{"formula": "V6NiAs", "sg": "Pm-3", "xc": "r²SCAN", "theoretical band-gap energy [eV]": 0.00}
{"formula": "tetragonal Sr₂AuZn₄Ge₃", "sg": "P4̄m2", "xc": "r²SCAN", "theoretical band-gap energy [eV]": 0.00}
{"formula": "triclinic C₁₆H₂₈N₁₀O₁₀Zn", "sg": "P1̄", "xc": "HSE06", "theoretical band-gap energy [eV]": 5.01}
{"formula": "tetragonal BaAl₂Te₄", "sg": "P4/nbm", "xc": "HSE06", "theoretical band-gap energy [eV]": 2.26}
{"formula": "orthorhombic TaAlGe", "sg": "F222", "xc": "r²SCAN", "theoretical band-gap energy [eV]": 0.00}
{"formula": "cotunnite-type barium difluoride", "xc": "HSE06", "theoretical band-gap energy [eV]": 9.12, "observed": "BaF2 (Fm-3m): band gap = 10.5 eV"}
{"formula": "tetragonal Ca₂Pt₄InSi₃", "sg": "P4̄m2", "xc": "r²SCAN", "theoretical band-gap energy [eV]": 0.00}
{"formula": "Na2FeIrO6", "sg": "Cm", "xc": "HSE06", "theoretical band-gap energy [eV]": 0.36}
{"formula": "LiInPu2Cl8", "sg": "P2/m", "xc": "r2SCAN+rVV10", "theoretical band-gap energy [eV]": 1.01}
{"formula": "monoclinic In₂GeI₈", "sg": "C2/m", "xc": "HSE06", "theoretical band-gap energy [eV]": 2.28}
{"formula": "K2RhCl2F4", "sg": "I4/mmm", "xc": "HSE06", "theoretical band-gap energy [eV]": 1.98}
{"formula": "KAuI2Br2", "sg": "P21/c", "xc": "r2SCAN+rVV10", "theoretical band-gap energy [eV]": 1.15}